Computed values

Calculations on Cs₂RbAlF₆ (R3̄) (lattice fixed to that of Cs₂RbRhF₆) with DFT-PBEsol (remark: without LO-TO splitting) yield a highest optical phonon frequency at Γ of 521 1/cm.

Calculations on Hf₂Sn (I4/mmm) with DFT (r2SCAN) yield an E_f of -0.3 eV atom⁻¹.

With B3PW91, we obtain for LaScO3 (R-3) (on the lattice of LaLuO3) a calculated electronic band gap of 5.8 eV. When unstrained LaScO3 (Pnma) is measured, the band gap is 6.0 eV (onset of optical conductivity).

With rMS-RPBEl, we obtain for RbLiHgTe (F-43m) an E_f of -0.6 eV atom⁻¹.

Calculations on MgTa₂C (P6₃/mmc) with sX-LDA yield a DOS within ~0.2 eV of E_F of 0.241 states/eV per atom.

With hybrid DFT (HSE06), we obtain for Sc3Co2Zn (P4/mmm) (remark: doubtful) a V/N of 17 Å³/atom.

Calculations on Pb₂ZnSn₃S₆ (C2/m) with SevenNet-l3i5 (machine-learned potential) (remark: without LO-TO splitting) yield a highest optical phonon frequency at Γ of 320 1/cm.

With HSE03, we obtain for Mn₂Fe (C2/c) a calculated electronic band gap of 0.0 eV.